First-principles data

According to LDA, gray selenium (Se) (-1.2% biaxial strain parallel to (0001)) (remark: without LO-TO splitting) has a highest optical phonon frequency at Γ of 195 1/cm. Experimentally, unstrained Se (P3221) has a highest zone-centre phonon of 237 cm⁻¹ (Raman-active A1 mode).

According to PBEsol, LiYTe$_{2}$ [R-3m, #166] (remark: without LO-TO splitting) has a highest optical phonon frequency at Γ of 224 1/cm.

According to PET-OMAD-S (machine-learned potential), NbMoN2 [P-3m1] (remark: without LO-TO splitting) has a highest optical phonon frequency at Γ of 594 1/cm.

At the GFN1-xTB (tight binding) level, NbWS2Se2 [P-6m2] (remark: without LO-TO splitting) shows a highest optical phonon frequency at Γ of 433 1/cm.